{"compound": "BaSi2", "space_group": "P4332, cubic", "system": "+1.5% uniaxial strain along [001]", "method": "GW (G₀W₀@r²SCAN)", "remark": "doubtful", "computed minimum direct energy gap [eV]": 0.330, "observed": "BaSi2 (Pnma): smallest direct gap = 1.39 eV (film, 500 nm, 295 K, direct absorption edge from photocurrent spectrum)"}